Calculated properties

PBE gives cubic double perovskite ReCrSr2O6 (under biaxial strain of -1.5% in the (111) plane) (remark: doubtful) a magnetic moment per atom of 0.1 μ_B/atom. Measurements on ReCrSr2O6 (Fm-3m) find a saturation moment per atom of 0.129 μB (film, magnetometry).